DFT results

At the GW (G0W0 from PBE) level, NaCl-type calcium selenide (at 1.5 GPa) shows a theoretical VBM–CBM gap of 3.48 eV. Experiment gives CaSe (NaCl type, Fm-3m) at ambient pressure a band gap of 3.85 eV (single crystal, 2 K, indirect, X conduction band to Γ valence band). According to PW91, ScInGaN3 (P3m1) has a theoretical VBM–CBM gap of 1.64 eV. At the PBE+D4 level, hcp cadmium (at 4 GPa) shows a theoretical VBM–CBM gap of 0.00 eV. In the lab, Cd (P63/mmc) at ambient pressure shows a band gap of 0 eV (a metal, no gap). According to rSCAN, anduoite (ruthenium diarsenide) has a theoretical VBM–CBM gap of 0.56 eV. Experiment gives RuAs2 (Pnnm) a band gap of 0.69 eV (powder, temperature-dependent resistivity). According to LDA, Ba1 Mg2 Sb2 (P-3m1, #164) (on the lattice of BaMg2Bi2) has a theoretical VBM–CBM gap of 0.80 eV. At the PBE level, antifluorite rubidium telluride shows a theoretical VBM–CBM gap of 1.88 eV. In experiments on Rb2Te (phase not stated), the band gap is 3.3 eV. At the PBE0@PBE level, diamond (carbon) (at 12 GPa) shows a theoretical VBM–CBM gap of 5.99 eV. As measured, C (diamond, Fd-3m) at ambient pressure has a band gap of 5.4 eV (300 K). According to HSE06, C2 Ge1 Si1 (P-4m2, #115) has a theoretical VBM–CBM gap of 2.32 eV. At the BLYP level, Ge1 Hf2 (I4/mcm, #140) (-2.4% biaxial strain in the (001) plane) shows a theoretical VBM–CBM gap of 0.00 eV. In the lab, unstrained Ge1 Hf2 (I4/mcm) shows a band gap of 0 eV (metallic, no gap). According to GW (G0W0 from PBEsol), Pd1 Sb1 Sc1 (F-43m, #216) (on the lattice of ScNiSb) has a theoretical VBM–CBM gap of 0.53 eV. Experimentally, unstrained Pd1 Sb1 Sc1 (F-43m) has a band gap of 0.23 eV. According to PBEsol, cristobalite-type BPO4 (I-4) (+0.5% biaxial strain in the (110) plane) has a theoretical VBM–CBM gap of 7.30 eV. At the HSEsol level, Al1 N3 Sc1 Y1 (P3m1, #156) (-2% biaxial strain in the (0001) plane) shows a theoretical VBM–CBM gap of 1.18 eV. At the PBE+D3(BJ) level, β-silicon carbide (-2.4% uniaxial strain along [110], other dimensions held) shows a theoretical VBM–CBM gap of 1.12 eV. Experiment gives unstrained SiC (3C, F-43m) a band gap of 2.2 eV (bulk). According to LDA, Mo1 N2 Zr1 (P-6m2, #187) has a theoretical VBM–CBM gap of 0.00 eV. According to LDA (VWN), Cs1 In1 (Fd-3m, #227) has a theoretical VBM–CBM gap of 0.00 eV. At the HSEsol level, gamma-copper(I) bromide shows a theoretical VBM–CBM gap of 2.08 eV. When it is measured, the band gap is 2.98 eV (zincblende).